Fe2Co3Al (Cmmm) / derived from a Pourbaix diagram (r2SCAN, with tabulated energies of ions and oxides) / largest thermodynamic driving force for aqueous decomposition at pH 14 over the −0.2 to 0.2 V potential window, normalized per Co atom: 1.973 eV